Simulation summary

mTASK run on CaLaRhPt (Amm2), on the lattice of CaLaRhNi finished: calculated bandgap = 0.0 eV
MS-B86bl run on HgSrBaSb2 (Cmc21) (remark: doubtful: the gap is so narrow that the bands may be inverted) finished: electron effective mass = 0.09 m_0
PBEsol run on K4HClBr2 (P2/m) (remark: doubtful) finished: electron effective mass = 0.83 m_0
HSE06 run on Co3VSe4 (P-43m) finished: average volume per atom = 18 Å³/atom
PBEsol run on BaPdAsO6 (P312) finished: average volume per atom = 14 Å³/atom
PBEsol run on L12 TaRh3 (Pm-3m), +1.2% uniaxial strain along [001] finished: DOS within ~0.2 eV of EF = 0.524 states/eV per atom, average vF = 5.329 10⁵ m/s, energy difference ΔE with respect to the unstrained lattice = 2.181 meV atom⁻¹, uniaxial stress σ (positive in tension) = 4.072 GPa
PBEsol run on Sc4S3O3 (C2), cell parameters taken from Ti4S3O3 finished: lowest zone-center optical phonon frequency (negative if imaginary) = -68.85 cm⁻¹
vdW-DF2 run on SrBa2As2 (P-3m1) finished: directional harmonic mean hole mass ⟨1/mh*⟩⁻¹ = 0.358 m_0
LDA run on GaPtHf (P-6m2) finished: ΔHf = -0.9 eV per atom
PBEsol run on CuCdPt2 (P4mm) (remark: doubtful) finished: intrinsic resistivity at 300 K = 6 μΩ·cm
PBEsol run on Al3BP3As (Pmm2), -0.75% (001) biaxial strain finished: lowest zone-center optical phonon frequency (negative if imaginary) = 82.79 cm⁻¹
HSEsol run on CaCo2Si2 (I4/mmm) finished: calculated bandgap = 0.0 eV
DSH run on B3N2P (I-4m2), under 3 GPa pressure finished: calculated bandgap = 2.3 eV
SevenNet-0 (machine-learned potential) run on Ba2N2H (C2/c), +1% biaxial strain in the (001) plane finished: average volume per atom = 22 Å³/atom
SCAN+rVV10 run on CoTa2 (I4/mcm) finished: DOS within ~0.2 eV of EF = 0.827 states/eV per atom
PBEsol run on ZnPdBaAs2 (I-4m2) (remark: without LO-TO splitting) finished: top zone-centre optical mode = 186 cm⁻¹
PBEsol run on Zn2CdS3 (P3m1) finished: electron effective mass = 0.15 m_0
r²SCAN+D3(BJ) run on LaH2Br (R-3m), under 4.5 GPa pressure (remark: without LO-TO splitting) finished: top zone-centre optical mode = 1179 cm⁻¹
LDA run on CaO2 (Cmcm) (remark: doubtful: it relaxed to a cell whose proportions differ from the given one's by over 8%) finished: average volume per atom = 13 Å³/atom
PET-OMat-S (machine-learned potential) run on NiRh2Mg3 (Cmmm) finished: B0 = 106 GPa
PBEsol+SOC run on In3Fe2 (P-3m1) finished: magnetic moment = 0.9 Bohr magnetons per atom
r²SCAN+rVV10 run on Zr2As (P4/nmm) finished: DOS within ~0.2 eV of EF = 0.545 states/eV per atom
TPSS run on SrIn5 (P6/mmm) finished: DOS within ~0.2 eV of EF = 0.492 states/eV per atom
r²SCAN run on delafossite AlCuO2 (R-3m), +1% (10-10) biaxial strain finished: lowest zone-center optical phonon frequency (negative if imaginary) = 158.6 cm⁻¹, average ε∞ = 5.245, zero-frequency electronic refractive index (directional average) = 2.290 [experiment: unstrained AlCuO2 (R-3m): electronic permittivity = 3.6 (single crystal, along c, refractive index from interference fringes)]
optPBE-vdW run on Al8NiZr2 (P4/mmm) finished: DOS within ~0.4 eV of EF = 0.394 states/eV per atom
PET-OMat-S (machine-learned potential) run on AlGa2PSb2 (P3m1) finished: second-order elastic constant C44 = 27.68 GPa, ν (Hill average) = 0.249, HV (empirical estimate) = 4.839 GPa, longitudinal wave speed cL in a polycrystal = 4.581 km/s, polycrystalline shear wave velocity = 2.647 km/s, Debye temperature from elastic wave velocities = 292.8 K
HSE06 run on GaP (Pa-3), cell parameters taken from GaAs finished: calculated lowest direct bandgap = 0.586 eV [experiment: unstrained GaP (phase not stated): smallest direct gap = 2.76 eV (first direct optical transition)]
r²SCAN run on In4Al2P3Sb3 (P3m1), +0.8% uniaxial strain along [11-20] finished: lowest zone-center optical phonon frequency (negative if imaginary) = 27.81 cm⁻¹
PET-OMat-S (machine-learned potential) run on Pt2Mo5W (P-4m2) finished: lowest zone-center optical phonon frequency (negative if imaginary) = 80.88 cm⁻¹
r²SCAN run on InB4NP4 (R3m), cell parameters taken from InB4NAs4 finished: average nearest-neighbor distance = 1.959 Å, average first-shell bond length around the P site = 2.077 Å
r²SCAN+D3(BJ) run on CS2 (Cmce), at 1.5 GPa finished: calculated bandgap = 2.8 eV
TM run on La5Si (Cmmm) (remark: doubtful: it includes the strain energy of another functional's geometry) finished: ΔHf = -0.2 eV per atom